Calculated properties

## wolframite-type gallium tantalate in P2/c
PBEsol results
polycrystalline shear modulus in the Voigt-Reuss-Hill approximation: 89.15 GPa
VRH Young's modulus: 234.6 GPa
Poisson's ratio (Hill): 0.316

## Ag<sub>4</sub>Cu<sub>2</sub>Ni<sub>3</sub> in Cm
PET-OMat-S (machine-learned potential) results
polycrystalline shear modulus in the Voigt-Reuss-Hill approximation: 32.23 GPa
VRH Young's modulus: 88.88 GPa
maximum phonon frequency at Γ (simulation cell): 256.5 cm^-1
mixing energy relative to Ag<sub>4</sub>Cu<sub>5</sub> and Ag<sub>4</sub>Ni<sub>5</sub> in the C2/m structure: 12.03 meV/atom
Poisson's ratio (Hill): 0.379
polycrystalline P-wave velocity: 4.137 km s⁻¹

## TiFeCuAl in F-43m
EAM (force field) results
polycrystalline shear modulus in the Voigt-Reuss-Hill approximation: 28.12 GPa
VRH Young's modulus: 76.59 GPa
second-order elastic constant C<sub>11</sub>: 101.5 GPa
second-order elastic constant C<sub>12</sub>: 87.91 GPa
second-order elastic constant C<sub>44</sub>: 64.72 GPa
Poisson's ratio (Hill): 0.362

## PbSn<sub>5</sub>Te<sub>6</sub> in C2/m
PET-OMat-S (machine-learned potential) results
polycrystalline shear modulus in the Voigt-Reuss-Hill approximation: 20.19 GPa
VRH Young's modulus: 51.36 GPa
Poisson's ratio (Hill): 0.272
polycrystalline P-wave velocity: 3.147 km s⁻¹
transverse wave speed c<sub>T</sub> in a polycrystalline solid: 1.761 km s⁻¹
Debye temperature derived from elastic moduli: 181.4 K

## In<sub>3</sub>GaTeSeS<sub>2</sub> in Pm
PET-OMAD-S+D3(BJ) (machine-learned potential) results
remark: doubtful: it relaxed to a cell whose proportions differ from the given one's by over 8%
polycrystalline shear modulus in the Voigt-Reuss-Hill approximation: 19.32 GPa
VRH Young's modulus: 49.63 GPa
Poisson's ratio (Hill): 0.284
polycrystalline P-wave velocity: 3.219 km s⁻¹
transverse wave speed c<sub>T</sub> in a polycrystalline solid: 1.768 km s⁻¹
Debye temperature derived from elastic moduli: 206.3 K

## Cu3Au-type TaIr<sub>3</sub>
PET-MAD-S 1.6 (machine-learned potential) results
polycrystalline shear modulus in the Voigt-Reuss-Hill approximation: 208.9 GPa
VRH Young's modulus: 499.3 GPa
second-order elastic constant C<sub>11</sub>: 498.2 GPa
second-order elastic constant C<sub>12</sub>: 160.4 GPa
second-order elastic constant C<sub>44</sub>: 240.7 GPa
Poisson's ratio (Hill): 0.195

## Pd<sub>3</sub>Ni<sub>3</sub>GeSi<sub>2</sub> in P-62m
PET-OMat-S (machine-learned potential) results
polycrystalline shear modulus in the Voigt-Reuss-Hill approximation: 53.06 GPa
VRH Young's modulus: 144.4 GPa
second-order elastic constant C<sub>11</sub>: 248.1 GPa
second-order elastic constant C<sub>12</sub>: 132.4 GPa
second-order elastic constant C<sub>13</sub>: 157.2 GPa
second-order elastic constant C<sub>33</sub>: 183.6 GPa

## SrAl<sub>2</sub>Ge<sub>2</sub>O<sub>8</sub> in P-3
PBEsol results
polycrystalline shear modulus in the Voigt-Reuss-Hill approximation: 34.05 GPa
VRH Young's modulus: 90.63 GPa
second-order elastic constant C<sub>11</sub>: 152.8 GPa
second-order elastic constant C<sub>12</sub>: 78.50 GPa
second-order elastic constant C<sub>13</sub>: 55.52 GPa
second-order elastic constant C<sub>33</sub>: 127.2 GPa

## Zr<sub>4</sub>Te<sub>3</sub>Se in Pm
SevenNet-0 (machine-learned potential) results
polycrystalline shear modulus in the Voigt-Reuss-Hill approximation: 35.50 GPa
VRH Young's modulus: 94.10 GPa
maximum phonon frequency at Γ (simulation cell): 191.6 cm^-1
Poisson's ratio (Hill): 0.326
polycrystalline P-wave velocity: 4.391 km s⁻¹
transverse wave speed c<sub>T</sub> in a polycrystalline solid: 2.233 km s⁻¹

## Ti<sub>3</sub>Si<sub>5</sub>C<sub>8</sub> in P3m1
PBEsol results
polycrystalline shear modulus in the Voigt-Reuss-Hill approximation: 81.77 GPa
VRH Young's modulus: 215.4 GPa
second-order elastic constant C<sub>11</sub>: 374.6 GPa
second-order elastic constant C<sub>12</sub>: 115.8 GPa

## Ta4Au in Fmmm
EAM (force field) results
remark: doubtful: it relaxed to a cell whose proportions differ from the given one's by over 8%
polycrystalline shear modulus in the Voigt-Reuss-Hill approximation: 50.59 GPa
VRH Young's modulus: 137.9 GPa
Poisson's ratio (Hill): 0.363
polycrystalline P-wave velocity: 3.744 km s⁻¹
transverse wave speed c<sub>T</sub> in a polycrystalline solid: 1.735 km s⁻¹
Debye temperature derived from elastic moduli: 221.2 K

## KPbP in P6<sub>3</sub>mc
PBEsol results
polycrystalline shear modulus in the Voigt-Reuss-Hill approximation: 14.90 GPa
VRH Young's modulus: 37.19 GPa
second-order elastic constant C<sub>11</sub>: 53.11 GPa
second-order elastic constant C<sub>12</sub>: 16.26 GPa

## Zr3ZnO in Cmcm
MACE-MPA-0 (machine-learned potential) results
polycrystalline shear modulus in the Voigt-Reuss-Hill approximation: 59.70 GPa
VRH Young's modulus: 157.1 GPa
Poisson's ratio (Hill): 0.316
polycrystalline P-wave velocity: 5.687 km s⁻¹
transverse wave speed c<sub>T</sub> in a polycrystalline solid: 2.950 km s⁻¹
Debye temperature derived from elastic moduli: 380.9 K

## V<sub>3</sub>Mo<sub>3</sub>Sb<sub>2</sub> in R32
PET-OMAD-S (machine-learned potential) results
polycrystalline shear modulus in the Voigt-Reuss-Hill approximation: 109.9 GPa
VRH Young's modulus: 279.3 GPa
second-order elastic constant C<sub>11</sub>: 345.2 GPa
second-order elastic constant C<sub>12</sub>: 127.9 GPa
second-order elastic constant C<sub>13</sub>: 138.7 GPa
second-order elastic constant C<sub>33</sub>: 331.2 GPa

## Hg<sub>2</sub>ZnS<sub>3</sub> in Cmc2<sub>1</sub>
SevenNet-l3i5 (machine-learned potential) results
polycrystalline shear modulus in the Voigt-Reuss-Hill approximation: 17.55 GPa
VRH Young's modulus: 47.50 GPa
Poisson's ratio (Hill): 0.353
polycrystalline P-wave velocity: 3.488 km s⁻¹
transverse wave speed c<sub>T</sub> in a polycrystalline solid: 1.663 km s⁻¹
Debye temperature derived from elastic moduli: 191.6 K

## ScTi<sub>2</sub>N<sub>2</sub> in Immm
PET-MAD-S 1.6 (machine-learned potential) results
polycrystalline shear modulus in the Voigt-Reuss-Hill approximation: 138.3 GPa
VRH Young's modulus: 326.9 GPa
Poisson's ratio (Hill): 0.182
polycrystalline P-wave velocity: 8.793 km s⁻¹
transverse wave speed c<sub>T</sub> in a polycrystalline solid: 5.482 km s⁻¹
Debye temperature derived from elastic moduli: 781.7 K

## clausthalite (lead selenide)
LDA results
polycrystalline shear modulus in the Voigt-Reuss-Hill approximation: 32.11 GPa
VRH Young's modulus: 81.74 GPa
second-order elastic constant C<sub>11</sub>: 154.6 GPa
second-order elastic constant C<sub>12</sub>: 12.66 GPa
second-order elastic constant C<sub>44</sub>: 17.66 GPa
Poisson's ratio (Hill): 0.273
lab value: shear modulus 26.2 GPa (isotropic average of measured elastic constants), Young's modulus 65.2 GPa (300 K, ultrasonic pulse-echo), C11 123.7 GPa (300 K), C12 19 GPa (300 K), C44 16 GPa (cubic), Poisson's ratio 0.29 (rock salt, ultrasonic sound velocity)

## LuZrCoNiAl in Pmm2
MACE-MPA-0 (machine-learned potential) results
polycrystalline shear modulus in the Voigt-Reuss-Hill approximation: 36.63 GPa
VRH Young's modulus: 99.14 GPa
maximum phonon frequency at Γ (simulation cell): 330.5 cm^-1
Poisson's ratio (Hill): 0.353
polycrystalline P-wave velocity: 4.464 km s⁻¹
transverse wave speed c<sub>T</sub> in a polycrystalline solid: 2.125 km s⁻¹

## Ba2HgSb2 in Cmc21
PBEsol results
polycrystalline shear modulus in the Voigt-Reuss-Hill approximation: 16.74 GPa
VRH Young's modulus: 42.89 GPa
Poisson's ratio (Hill): 0.281
polycrystalline P-wave velocity: 2.897 km s⁻¹
transverse wave speed c<sub>T</sub> in a polycrystalline solid: 1.599 km s⁻¹
Debye temperature derived from elastic moduli: 160.0 K

## Co<sub>5</sub>Ag<sub>3</sub> in Imm2
SevenNet-0 (machine-learned potential) results
polycrystalline shear modulus in the Voigt-Reuss-Hill approximation: 25.67 GPa
VRH Young's modulus: 72.63 GPa
Poisson's ratio (Hill): 0.415
polycrystalline P-wave velocity: 4.334 km s⁻¹
transverse wave speed c<sub>T</sub> in a polycrystalline solid: 1.653 km s⁻¹
Debye temperature derived from elastic moduli: 233.5 K

## MnCo<sub>2</sub> in Cmcm
PET-OMat-S (machine-learned potential) results
polycrystalline shear modulus in the Voigt-Reuss-Hill approximation: 113.4 GPa
VRH Young's modulus: 209.9 GPa
Poisson's ratio (Hill): -0.075
polycrystalline P-wave velocity: 4.819 km s⁻¹
transverse wave speed c<sub>T</sub> in a polycrystalline solid: 3.525 km s⁻¹
Debye temperature derived from elastic moduli: 517.2 K

## TiCo<sub>4</sub>Ni<sub>4</sub> in I4/mmm
SevenNet-0 (machine-learned potential) results
polycrystalline shear modulus in the Voigt-Reuss-Hill approximation: 64.38 GPa
VRH Young's modulus: 168.9 GPa
second-order elastic constant C<sub>11</sub>: 273.0 GPa
second-order elastic constant C<sub>12</sub>: 68.37 GPa
second-order elastic constant C<sub>13</sub>: 116.9 GPa
second-order elastic constant C<sub>33</sub>: 196.3 GPa

## Ti<sub>3</sub>Rh in Cmcm
PET-OMAD-S (machine-learned potential) results
polycrystalline shear modulus in the Voigt-Reuss-Hill approximation: 50.93 GPa
VRH Young's modulus: 136.2 GPa
Poisson's ratio (Hill): 0.338
polycrystalline P-wave velocity: 5.542 km s⁻¹
transverse wave speed c<sub>T</sub> in a polycrystalline solid: 2.745 km s⁻¹
Debye temperature derived from elastic moduli: 370.8 K

## Pt<sub>5</sub>Cu<sub>6</sub>Zn in Immm
PET-OMat-S (machine-learned potential) results
polycrystalline shear modulus in the Voigt-Reuss-Hill approximation: 55.27 GPa
VRH Young's modulus: 150.1 GPa
Poisson's ratio (Hill): 0.357
polycrystalline P-wave velocity: 4.160 km s⁻¹
transverse wave speed c<sub>T</sub> in a polycrystalline solid: 1.959 km s⁻¹
Debye temperature derived from elastic moduli: 274.6 K